How well do first-principles methods describe RbEuAsS3 (P21/c)?

### Volume
| source | value | notes |
|---|---|---|
| r²SCAN+rVV10 | 26.17 Å³/atom | calculated |
| experiment | 26.42 Å³/atom | 100 K, diffraction |

### Band gap
| source | value | notes |
|---|---|---|
| HSE06 | 2.06 eV | calculated |
| r²SCAN+rVV10 | 0.46 eV | calculated |
| experiment | 2.0 eV | - |